formula  space group  case  expt.  functional  computed E_gap [eV]
ZrSe2  P6_3mc  on the lattice of TiSe2  unstrained ZrSe2 (1T, P-3m1): band gap 1.2 eV  r2SCAN meta-GGA  0.0
Zr3Te2Se  R32  -  -  HSE06 hybrid DFT  0.0
C54 TiGe2  -  -1% biaxial strain in the (001) plane  unstrained TiGe2 (Fddd): band gap 0 eV (metallic, no gap)  HSE06 hybrid DFT  0.0
AlBNP  Pmm2  -2% biaxial strain in the (010) plane  -  HSE06 hybrid DFT  0.0